Simulation summary

- CaSeO4 in I41/a: AFQMC on the volume (with the RPA's size correction) AFQMC bulk modulus 89.5 GPa, AFQMC equilibrium volume 12.21 Å3/atom, relative AFQMC correction to the equilibrium volume 0.1 %
- ZnAl2O4 spinel: AFQMC on the volume (with the RPA's size correction) AFQMC bulk modulus 228.7 GPa, AFQMC equilibrium volume 9.49 Å3/atom, relative AFQMC correction to the equilibrium volume 0.7 %; vs experiment: bulk modulus = 201.7 GPa (normal spinel, high-pressure powder X-ray diffraction), volume = 9.44 Å³/atom (diffraction)
- ZnBeGe2N4 in I-4: AFQMC on the volume (with the RPA's size correction) AFQMC bulk modulus 194 GPa, AFQMC equilibrium volume 10.32 Å3/atom, relative AFQMC correction to the equilibrium volume 0.9 %
- CaTiTeO6 in P312: AFQMC on the volume (with the RPA's size correction) AFQMC bulk modulus 103.9 GPa, AFQMC equilibrium volume 12.76 Å3/atom, relative AFQMC correction to the equilibrium volume -0.5 %
- wurtzite BP: AFQMC on the volume (with the RPA's size correction) AFQMC bulk modulus 170.6 GPa, AFQMC equilibrium volume 11.66 Å3/atom, relative AFQMC correction to the equilibrium volume -0.2 %; vs experiment: BP (F-43m): volume = 11.77 Å³/atom (diffraction); BP (zinc blende, F-43m): bulk modulus = 173 GPa (elastic measurements)
- In2GeS in I-42d: AFQMC on the volume (with the RPA's size correction) AFQMC bulk modulus 60.1 GPa, AFQMC equilibrium volume 27.18 Å3/atom, relative AFQMC correction to the equilibrium volume -2.2 %
- cubic CaSnF6 in No. 225: AFQMC on the volume (with the RPA's size correction) AFQMC bulk modulus 68.8 GPa, AFQMC equilibrium volume 18.57 Å3/atom, relative AFQMC correction to the equilibrium volume -0.7 %
- trigonal BaZnO2 in No. 152: AFQMC on the volume (with the RPA's size correction) AFQMC bulk modulus 97.7 GPa, AFQMC equilibrium volume 16.82 Å3/atom, relative AFQMC correction to the equilibrium volume 0.2 %; vs experiment: volume = 16.84 Å³/atom (diffraction)
- hexagonal BaAgP in No. 194: AFQMC on the volume (with the RPA's size correction) AFQMC bulk modulus 60.2 GPa, AFQMC equilibrium volume 25.64 Å3/atom, relative AFQMC correction to the equilibrium volume -0.3 %; vs experiment: volume = 25.76 Å³/atom (diffraction)
- schiavinatoite (NbBO4): AFQMC on the volume (with the RPA's size correction and r²SCAN's curve) AFQMC bulk modulus 279.3 GPa, AFQMC equilibrium volume 8.79 Å3/atom; vs experiment: volume = 8.81 Å³/atom (diffraction)
- antiperovskite Ca3BiN: AFQMC on the volume (with the RPA's size correction) AFQMC bulk modulus 60.8 GPa, AFQMC equilibrium volume 23.31 Å3/atom, relative AFQMC correction to the equilibrium volume 0.0 %; vs experiment: volume = 23.36 Å³/atom (diffraction)
- tetragonal Ca4Bi2O in No. 139: AFQMC on the volume (with the RPA's size correction) AFQMC bulk modulus 48.5 GPa, AFQMC equilibrium volume 26.23 Å3/atom, relative AFQMC correction to the equilibrium volume 0.5 %
- CaB2C2 in I4/mcm: AFQMC on the volume (with the RPA's size correction) AFQMC bulk modulus 110.1 GPa, AFQMC equilibrium volume 10.61 Å3/atom, relative AFQMC correction to the equilibrium volume 0.5 %
- ilmenite-type ZnGeO3 in No. 148: AFQMC on the volume (with the RPA's size correction) AFQMC bulk modulus 180.2 GPa, AFQMC equilibrium volume 9.88 Å3/atom, relative AFQMC correction to the equilibrium volume 0.2 %
- monoclinic Zn2TeO5 in No. 15: AFQMC on the volume (with the RPA's size correction) AFQMC bulk modulus 151.2 GPa, AFQMC equilibrium volume 11.13 Å3/atom, relative AFQMC correction to the equilibrium volume -0.4 %
- γ-Mg2GeO4: AFQMC on the volume (with the RPA's size correction) AFQMC bulk modulus 180.4 GPa, AFQMC equilibrium volume 10.04 Å3/atom, relative AFQMC correction to the equilibrium volume 0.2 %; vs experiment: bulk modulus = 179 GPa (spinel, single crystal, 298 K, adiabatic), volume = 10.01 Å³/atom (diffraction)
- chalcopyrite AgGaSe2 in No. 122: AFQMC on the volume (with the RPA's size correction) AFQMC bulk modulus 59.7 GPa, AFQMC equilibrium volume 24.50 Å3/atom, relative AFQMC correction to the equilibrium volume -1.5 %; vs experiment: bulk modulus = 65 GPa (chalcopyrite), volume = 24.42 Å³/atom (diffraction)
- orthorhombic In2Te2S in No. 44: AFQMC on the volume (with the RPA's size correction and r²SCAN+rVV10's curve) AFQMC bulk modulus 24.2 GPa, AFQMC equilibrium volume 32.35 Å3/atom
- Ca3SbN in Pm-3m: AFQMC on the volume (with the RPA's size correction and r²SCAN's curve) AFQMC bulk modulus 60.6 GPa, AFQMC equilibrium volume 22.81 Å3/atom; vs experiment: volume = 22.87 Å³/atom (diffraction)
- AgCu2PSe4 in I-42m: AFQMC on the volume (with the RPA's size correction) AFQMC bulk modulus 71.5 GPa, AFQMC equilibrium volume 21.45 Å3/atom, relative AFQMC correction to the equilibrium volume -1.4 %
- stannite Cu2ZnSiTe4: AFQMC on the volume (with the RPA's size correction) AFQMC bulk modulus 57.7 GPa, AFQMC equilibrium volume 26.44 Å3/atom, relative AFQMC correction to the equilibrium volume -0.5 %
- monoclinic CaGe4O9 in No. 5: AFQMC on the volume (with the RPA's size correction) AFQMC bulk modulus 123.6 GPa, AFQMC equilibrium volume 12.12 Å3/atom, relative AFQMC correction to the equilibrium volume 0.0 %
- Cu2InAlS4 in I-4: AFQMC on the volume (with the RPA's size correction) AFQMC bulk modulus 74.6 GPa, AFQMC equilibrium volume 19.76 Å3/atom, relative AFQMC correction to the equilibrium volume 0.1 %
- Ca3SbP in Pm-3m: AFQMC on the volume (with the RPA's size correction) AFQMC bulk modulus 41.2 GPa, AFQMC equilibrium volume 30.95 Å3/atom, relative AFQMC correction to the equilibrium volume 0.8 %